Calculated properties

| formula | space group | case | theory | result |
|---|---|---|---|---|
| barium magnesium fluoride BaMgF4 | Cmc21 | - | a hybrid's calculation of manganese's light (HSE06 ΔSCF on r²SCAN+U's structure, scaled to measurement) | energy of Mn²⁺'s emission 2.136 eV |
| strontium niobium oxide Sr5Nb4O15 | P-3c1 | (10-16) surface plane | r2SCAN meta-GGA | surface energy 1.0 J/m2 |
| bismuth titanium oxide BiTi2O6 | P-31m | - | r2SCAN meta-GGA | density 6.25 g/cm³; energy above competing phases 235 meV/atom; cohesive energy 5.55 eV/atom |
| Ni-Pt compound Ni3Pt13 | Amm2 | - | r2SCAN meta-GGA | magnetic moment 0.4 μB/atom |